Calculated properties

## CaK2S4Th (P2/m, #10)
r2SCAN+rVV10 results
VBM-referenced center of mass of the occupied S 3p partial DOS: -1.19 eV

## Mn4Nb2O9 (P-3c1)
r2SCAN+U results
bulk elastic modulus: 155 GPa
experiment: bulk modulus 145.9 GPa (powder, high-pressure synchrotron XRD)